Calculated properties

| Compound | Symmetry | Functional | Calculated smallest direct gap [eV] | expt. |
|---|---|---|---|---|
| NaHSe | C2 | PBEsol+SOC | 2.478 | - |
| Li2GaScO4 | P2/m | DD-PBE0 | 6.648 | - |
| BaAg2SiS3Se | P1 | TM | 1.054 | - |
| MgGa2Se4 | I-4 | DFT-r2SCAN | 2.482 | band gap = 2.96 eV (defect chalcopyrite-like, tetragonal, powder, 300 K, UV-Vis-NIR diffuse reflectance) |